Compound & Space group & System & Functional & Remark & Result & expt. \\
\hline
ordered In0.5Al0.25Ga0.25S & P1, triclinic & - & MS-B86bl & doubtful: it includes the strain energy of another functional's geometry & energy relative to the C2 order with 100% unlike pairs -0.446 meV/atom & - \\
NaSr3Pd & I4mm, tetragonal & - & hybrid DFT (HSE06) & - & elastic constant C33 16.86 GPa; elastic constant C44 6.06 GPa; Poisson's ratio (Hill average) 0.269; longitudinal speed of sound in a polycrystal 2.857 km/s; transverse speed of sound in a polycrystal 1.606 km/s; elastic Debye temperature 150.3 K & - \\
AgCuHgHfS4 & I-4, tetragonal & - & CAM-B3LYP & - & computed smallest direct gap 4.612 eV & - \\
WCoSi & F-43m & - & DFT-PBEsol & - & density of states within about 0.2 eV of the Fermi level 1.389 states/eV per atom; mean Fermi velocity 2.255 10⁵ m/s & - \\
CF5NS2 & P-1, triclinic & +2% equibiaxial strain in (100), other strain components zero & rev-vdW-DF2 & - & energy relative to the unstrained cell 0.550 meV/atom; mean in-plane stress, positive in tension 0.348 GPa & - \\
Mg3NbIr4 & P4/mmm, tetragonal & - & mBEEF & - & density of states within about 0.4 eV of the Fermi level 0.262 states/eV per atom & - \\
PtNi2In4 & R-3m & +3% uniaxial strain along [0001], other dimensions held & DFT (r2SCAN) & - & density of states within about 0.2 eV of the Fermi level 0.524 states/eV per atom; energy relative to the unstrained cell 5.997 meV/atom; uniaxial stress, positive in tension 3.254 GPa & - \\
ordered Ga0.6Al0.4P0.8Sb0.2 & Imm2, orthorhombic & +4.5% equibiaxial strain in (001), other strain components zero & evGW0@PBEsol & - & computed smallest direct gap 1.361 eV & - \\
SnPtO4 & Cmmm, orthorhombic & +0.75% (100) biaxial strain & DFT-PBEsol & - & energy relative to the unstrained cell 2.178 meV/atom; mean in-plane stress, positive in tension 3.966 GPa & - \\
Zn6SnS3Se4 & Cm, monoclinic & - & DFT-PBEsol & - & density 4.272 g/cm³; mean distance to the nearest neighbour 2.351 Å; lattice constant a 18.40 Å; lattice constant b 3.853 Å; lattice constant c 10.35 Å; β of the conventional cell 102.0 ° & - \\
C10H8BI2N2 & P-1, triclinic & - & r2SCAN+D3(BJ) & without LO-TO splitting & highest zone-center phonon frequency 3211 cm⁻¹ & - \\
FrKMnF5 & Pmmm, orthorhombic & sheared by +1.8% between the [001] and [100] axes & DFT-PBEsol & - & largest spin moment on one atom 3.279 μB; energy relative to the unstrained cell 0.272 meV/atom; shear stress 0.246 GPa & - \\
Cd2Hg5S7 & R3m & - & MS1 & doubtful: the gap is so narrow that the bands may be crossed or inverted & computed band gap 0.07 eV & - \\
CaSe & P63/mmc & - & DFT-PBEsol & - & bulk modulus 51 GPa & CaSe (Fm-3m): bulk modulus = 52 GPa (298 K, isothermal) \\
CoP2O6 & P-31m, trigonal & - & B1WC & not the ground state & largest spin moment on one atom 2.730 μB & - \\
CdSbO2F & P2_1/m, monoclinic & - & HSE06+BSE & - & refractive index at 589 nm with excitons 2.188 & - \\
CsAlS2 & R-3m, rhombohedral & - & hybrid DFT (HSE06) & - & volume 23.0 Å³ per atom & - \\
Ga2TeSe2 & P1 & - & hybrid DFT (HSE06) & - & computed smallest direct gap 2.034 eV & - \\
C3H3BrO2 & Cmc2_1, orthorhombic & - & rVV10 & - & volume 11.6 Å³ per atom & volume = 12.60 Å³/atom (291 K, diffraction) \\
V4Fe4Zn3Cu & I4mm, tetragonal & - & DFT (r2SCAN) & doubtful & density 7.605 g/cm³; mean distance to the nearest neighbour 2.471 Å; lattice constant a 4.169 Å; lattice constant c 17.25 Å; mean distance from the Fe site to its 14 nearest neighbours 2.691 Å & - \\
ScZrP2 & R-3m & - & DFT (r2SCAN) & - & lattice constant a 3.741 Å; lattice constant c 18.42 Å; density 4.420 g/cm³; mean distance to the nearest neighbour 2.649 Å & - \\
MgSc2S4 & R-3m, rhombohedral & sheared by +1.8% between the [11-20] and [1-100] axes & rev-vdW-DF2 & - & computed band gap 1.68 eV & unstrained MgSc2S4 (Fd-3m): band gap = 3.0 eV (powder, 300 K, optical) \\
ordered Sn0.5Ge0.5C2 & P-3m1, trigonal & - & DFT (r2SCAN) & - & density 6.062 g/cm³; mean distance to the nearest neighbour 1.797 Å; lattice constant a 2.699 Å; lattice constant c 20.78 Å; mean distance from the C site to its 4 nearest neighbours 1.691 Å & - \\
C3H5N3O8 & Cmc21 & at 4 GPa & rVV10 & without LO-TO splitting & highest zone-center phonon frequency 3144 cm⁻¹ & - \\